crystal & space group & system & functional & result & measured \\
\hline
Hf₂ZrTiN₂ & No. 6 & 1 + 1 superlattice & PBEsol & DOS within ~0.4 eV of EF 0.747 states/eV per atom & - \\
Ti₂Ni₂SiGe & No. 11 & 2 + 2 superlattice & PBEsol & DOS within ~0.4 eV of EF 0.534 states/eV per atom; isotropic shear modulus μ (Hill approximation) 102.3 GPa; VRH Young's modulus 258.2 GPa; largest normal-mode wavenumber at the simulation cell's Brillouin-zone center 425.3 cm-1; polycrystalline Poisson's ratio ν (Hill average) 0.263; isotropic aggregate VP 6.932 km/s & - \\
scandium orthoniobate & No. 18 & - & WC & calculated band gap 2.57 eV & ScNbO4 (monoclinic wolframite-type, P2/c): band gap = 4.8 eV (powder, UV-vis diffuse reflectance) \\
ZrNbGa & No. 129 & - & r2SCAN & unit cell dimension a 3.859 angstrom; cell length c 7.617 angstrom; volumetric mass density 7.433 g/cm3; mean nearest-neighbor separation 2.782 angstrom; avg. distance from Ga to its 9 NNs 2.814 angstrom & - \\